Computed values

According to SevenNet-l3i5 (machine-learned potential), Na4AgCl5 (R-3m) has a cell volume per atom of 22.9 Å3/atom.

According to PET-OMAD-S (machine-learned potential), orthorhombic Ge1 Pt1 Sr2 (Amm2, #38) (remark: without LO-TO splitting) has a maximum zone-center phonon frequency (no LO-TO splitting) of 217 cm⁻¹.

According to DFT (r2SCAN), monoclinic Ag2 Rb2 S4 Th1 (C2/m, #12) has a frequency of the lowest Γ-point optical mode (negative values denote imaginary frequencies) of 52.62 cm⁻¹, a mean clamped-ion dielectric constant of 4.895 and a long-wavelength index of refraction (isotropic average) of 2.212.

At the SevenNet-0 (machine-learned potential) level, cubic In1 Lu1 Pd4 (F-43m, #216) shows a cell volume per atom of 18.1 Å3/atom.

At the DFT-PBEsol level, L10 NiFe (P4/mmm) (+1.2% shear strain between [001] and [100]) shows a frequency of the lowest Γ-point optical mode (negative values denote imaginary frequencies) of 211.9 cm⁻¹.

According to r2SCAN+D3(BJ), monoclinic Al3 As3 Ga1 P1 (Cm, #8) has a frequency of the lowest Γ-point optical mode (negative values denote imaginary frequencies) of 73.75 cm⁻¹, a mean clamped-ion dielectric constant of 8.571 and a long-wavelength index of refraction (isotropic average) of 2.928.

Measurements on Mg1 O2 Zn1 (alloy, P63mc) find a band gap of 4.5 eV (film). According to DFT-PBEsol, tetragonal Mg1 O2 Zn1 (P-4m2, #115) (at a pressure of 15 GPa) has a theoretical E_gap of 2.21 eV.

According to MACE-MPA-0 (machine-learned potential), hexagonal Cu2 La1 Sn3 (P6/mmm, #191) (lattice parameters set to LaCu2Ga3 values) has a frequency of the lowest Γ-point optical mode (negative values denote imaginary frequencies) of -84.46 cm⁻¹.

At the SOGGA level, tetragonal Ba4 O10 Si3 (I4/mmm, #139) shows a theoretical E_gap of 2.51 eV.

According to r2SCAN+SOC, tetragonal Ag1 Nb2 Ta3 (P4/mmm, #123) has a cell volume per atom of 17.9 Å3/atom.

According to hybrid DFT (HSE06), tetragonal Y1 Zr3 (P4/mmm, #123) has a theoretical E_gap of 0.00 eV.

At the DFT (r2SCAN) level, monoclinic Al1 Ga3 Se1 Te5 (Cm, #8) shows an electron band mass of 0.20 mₑ.